formula & space group & system & experiment & functional & remark & result \\
\hline
monoclinic Ta3WC4 & C2/m & C2/m ordering, 46% unlike pairs & - & r²SCAN & - & cell parameter a 10.91 Å; b-axis length 6.317 Å; lattice parameter c 5.430 Å; crystallographic density D_x 14.60 g/cc; mean nearest-neighbor separation 2.181 Å; angle β between the conventional lattice vectors a and c 109.7 deg \\
rhombohedral Tl2GeCl3I3 & R3m & biaxial ε_∥ = -1.5%, (0001) plane & - & rev-vdW-DF2 & - & cell parameter a 7.489 Å; lattice parameter c 17.68 Å; crystallographic density D_x 5.617 g/cc; mean nearest-neighbor separation 2.738 Å; minimum distance from Ge to its nearest neighbors 2.335 Å; longest Ge bond length in the first coordination shell 2.335 Å \\
orthorhombic RuNiSnSi & Pmn2_1 & biaxial ε_∥ = +1.6%, (100) plane & - & GGA-PBE & - & cell parameter a 3.607 Å; b-axis length 6.376 Å; lattice parameter c 5.613 Å; crystallographic density D_x 7.888 g/cc; mean nearest-neighbor separation 2.416 Å; minimum distance from Ru to its nearest neighbors 2.360 Å \\
HfFe6Ge6-type LuMn6Sn6 & - & biaxial ε_∥ = -1%, (0001) plane & unstrained LuMn6Sn6 (P6/mmm): a = 5.507, c = 8.994 Å & GGA-PBE & - & cell parameter a 5.376 Å; lattice parameter c 8.978 Å; crystallographic density D_x 8.993 g/cc; mean nearest-neighbor separation 2.739 Å; minimum distance from Lu to its nearest neighbors 2.976 Å; longest Lu bond length in the first coordination shell 3.489 Å \\
MgGd2Ni2 & P4/mbm & - & a = 7.438, c = 3.753 Å (single crystal, single-crystal X-ray diffraction) & PBE+U & - & cell parameter a 7.396 Å; lattice parameter c 3.804 Å \\
rhombohedral manganese monosulfide & R-3m & biaxial ε_∥ = -2.25%, (0001) plane & unstrained MnS (Fm-3m): density 4 g/cm³ (green form) & GGA-PBE & - & cell parameter a 3.558 Å; lattice parameter c 8.998 Å; crystallographic density D_x 4.394 g/cc; mean nearest-neighbor separation 2.543 Å; minimum distance from Mn to its nearest neighbors 2.543 Å; longest Mn bond length in the first coordination shell 2.543 Å \\
K2Mg3Ga3 & R3m & - & - & GGA-PBEsol & - & cell parameter a 5.063 Å; lattice parameter c 24.80 Å; crystallographic density D_x 3.260 g/cc; mean nearest-neighbor separation 3.065 Å; minimum distance from Mg to its nearest neighbors 3.058 Å; longest Mg bond length in the first coordination shell 3.583 Å \\
trigonal W2Mo2S3Se5 & P3m1 & biaxial ε_∥ = -1.5%, (0001) plane & - & PBE+D3(BJ) & - & cell parameter a 3.180 Å; lattice parameter c 25.11 Å; crystallographic density D_x 7.933 g/cc; mean nearest-neighbor separation 2.459 Å; minimum distance from Mo to its nearest neighbors 2.397 Å; longest Mo bond length in the first coordination shell 2.517 Å \\
rhombohedral Hf2Zr3N5 & R-3m & uniaxial [010] strain of +1% & - & GGA-PBE & - & cell parameter a 3.239 Å; lattice parameter c 39.52 Å; crystallographic density D_x 9.665 g/cc; mean nearest-neighbor separation 2.272 Å; minimum distance from Zr to its nearest neighbors 2.287 Å; longest Zr bond length in the first coordination shell 2.325 Å \\
rhombohedral antimony & R-3m & at 4.5 GPa & Sb (R-3m) at ambient pressure: a = 4.308, c = 11.274 Å; Sb (antimony, A7 (arsenic type), R-3m) at ambient pressure: density 6.7 g/cm³ & GGA-PBEsol & - & cell parameter a 4.240 Å; lattice parameter c 10.58 Å; crystallographic density D_x 7.363 g/cc; mean nearest-neighbor separation 2.910 Å; minimum distance from Sb to its nearest neighbors 2.910 Å; longest Sb bond length in the first coordination shell 2.910 Å \\
cubic Nb6Mn8Ni8Si7 & Fm-3m & - & - & GGA-PBE & - & cell parameter a 11.34 Å \\
TaNbN2 & P4/mmm & - & - & GGA-PBE & - & cell parameter a 3.122 Å; lattice parameter c 4.420 Å; crystallographic density D_x 11.64 g/cc; mean nearest-neighbor separation 2.207 Å \\
monoclinic Ni3Sn2Sb2 & Cm & biaxial ε_∥ = -1.5%, (001) plane & - & GGA-PBEsol & - & cell parameter a 11.94 Å; b-axis length 3.970 Å; lattice parameter c 5.318 Å; crystallographic density D_x 8.906 g/cc; mean nearest-neighbor separation 2.546 Å; minimum distance from Ni to its nearest neighbors 2.478 Å \\
SnSSe & - & 2D sheet & - & LDA & - & cell parameter a 3.687 Å; mean nearest-neighbor separation 2.603 Å; height difference Δz between the highest and lowest atoms 3.044 Å \\
rhombohedral GdCo3Ga9 & R32 & - & - & PBE+U & - & cell parameter a 7.253 Å; lattice parameter c 27.92 Å \\
YScAl2N4 & P2/m & -1.5% biaxial strain in the (001) plane & - & LDA & - & cell parameter a 5.206 Å; b-axis length 3.048 Å; lattice parameter c 5.386 Å; crystallographic density D_x 5.021 g/cc; mean nearest-neighbor separation 2.109 Å; minimum distance from N to its nearest neighbors 2.058 Å \\
tetragonal Cd4SnS3Te2 & I4mm & - & - & LDA & - & cell parameter a 4.010 Å; lattice parameter c 28.65 Å; crystallographic density D_x 6.630 g/cc; mean nearest-neighbor separation 2.679 Å \\
trigonal Mo2ReS6 & P3m1 & biaxial ε_∥ = +1.5%, (0001) plane & - & PBE+D3(BJ) & - & cell parameter a 3.206 Å; lattice parameter c 17.66 Å; crystallographic density D_x 6.027 g/cc; mean nearest-neighbor separation 2.403 Å; minimum distance from Re to its nearest neighbors 2.386 Å; longest Re bond length in the first coordination shell 2.391 Å \\
Ni8Ge3Si5 & Cm & -2.4% uniaxial strain along [010] & - & GGA-PBEsol & - & cell parameter a 11.33 Å; b-axis length 6.563 Å; lattice parameter c 5.280 Å; crystallographic density D_x 7.002 g/cc; mean nearest-neighbor separation 2.287 Å; minimum distance from Si to its nearest neighbors 2.264 Å \\
gamma-InSe & R3m & +0.8% uniaxial strain along [11-20] & unstrained InSe (rhombohedral, R3m): density 5.59 g/cm³; unstrained InSe (γ, R3m): a = 4.001 Å (single crystal) & PBE+D3(BJ) & - & cell parameter a 4.038 Å; lattice parameter c 24.85 Å; crystallographic density D_x 5.473 g/cc; mean nearest-neighbor separation 2.661 Å; minimum distance from In to its nearest neighbors 2.660 Å; longest In bond length in the first coordination shell 2.794 Å \\
monoclinic RuPdNi2Ge4 & Pm & - & - & GGA-PBEsol & - & cell parameter a 5.673 Å; b-axis length 3.227 Å; lattice parameter c 6.207 Å; crystallographic density D_x 8.992 g/cc; mean nearest-neighbor separation 2.398 Å; angle β between the conventional lattice vectors a and c 90.20 deg \\
monoclinic Pb3SnTi2O9 & Cm & uniaxial [010] strain of -1% & - & LDA & doubtful: the cell may not be fully relaxed & cell parameter a 9.831 Å; lattice parameter c 6.857 Å; crystallographic density D_x 8.782 g/cc; mean nearest-neighbor separation 2.012 Å; minimum distance from O to its nearest neighbors 1.809 Å; longest O bond length in the first coordination shell 2.106 Å \\
trigonal TiNbW2Co8 & P3m1 & biaxial ε_∥ = +0.75%, (11-20) plane & - & GGA-PBEsol & - & cell parameter a 4.664 Å; lattice parameter c 7.614 Å; crystallographic density D_x 11.42 g/cc; mean nearest-neighbor separation 2.431 Å; minimum distance from Ti to its nearest neighbors 2.690 Å; longest Ti bond length in the first coordination shell 2.874 Å \\
rhombohedral MoSn3S8 & R-3m & - & - & GGA-PBE & - & cell parameter a 7.500 Å; lattice parameter c 17.77 Å; crystallographic density D_x 4.078 g/cc; mean nearest-neighbor separation 2.511 Å; minimum distance from Sn to its nearest neighbors 2.617 Å; longest Sn bond length in the first coordination shell 2.629 Å \\
orthorhombic tantalum(V) oxide & Cmmm & uniaxial [001] strain of -1.5% & unstrained Ta2O5 (phase not stated): density 7.8 g/cm³ & GGA-PBE & - & cell parameter a 3.866 Å; b-axis length 13.12 Å; lattice parameter c 3.819 Å; crystallographic density D_x 7.577 g/cc; mean nearest-neighbor separation 1.935 Å; minimum distance from O to its nearest neighbors 1.910 Å \\
cubic Rb2InNiF6 & Fm-3m & - & - & PBE+U & - & cell parameter a 8.722 Å \\
orthorhombic Sr2LaNbO6 & Pmm2 & biaxial ε_∥ = +1.5%, (001) plane & - & GGA-PBEsol & - & cell parameter a 4.053 Å; b-axis length 7.949 Å; lattice parameter c 5.358 Å; crystallographic density D_x 4.840 g/cc; mean nearest-neighbor separation 2.092 Å; minimum distance from O to its nearest neighbors 1.826 Å \\
monoclinic La2Sb2TeSe & P2_1/m & at 3 GPa & - & r²SCAN & - & cell parameter a 8.607 Å; b-axis length 4.280 Å; lattice parameter c 9.348 Å; crystallographic density D_x 7.021 g/cc; mean nearest-neighbor separation 3.050 Å; average distance from the La site to its 9 nearest neighbors 3.278 Å \\
tetragonal HfWO5 & I4mm & - & - & r²SCAN & - & cell parameter a 5.288 Å; lattice parameter c 9.597 Å; crystallographic density D_x 5.473 g/cc; mean nearest-neighbor separation 1.867 Å; longest O bond length in the first coordination shell 2.007 Å \\
PtNiCu3 & R3m & - & - & GGA-PBEsol & - & cell parameter a 2.609 Å; lattice parameter c 30.85 Å; crystallographic density D_x 12.17 g/cc; mean nearest-neighbor separation 2.507 Å; minimum distance from Pt to its nearest neighbors 2.609 Å; longest Pt bond length in the first coordination shell 2.656 Å \\
monoclinic AlB5N3Sb3 & C2 & - & - & PBE+D3(BJ) & - & cell parameter a 8.820 Å; b-axis length 5.060 Å; lattice parameter c 9.974 Å; crystallographic density D_x 3.689 g/cc; mean nearest-neighbor separation 1.695 Å; angle β between the conventional lattice vectors a and c 99.06 deg \\
trigonal GaAlN2 & P3m1 & - & - & GGA-PBE & - & cell parameter a 3.173 Å; lattice parameter c 10.28 Å; crystallographic density D_x 4.624 g/cc; mean nearest-neighbor separation 1.925 Å \\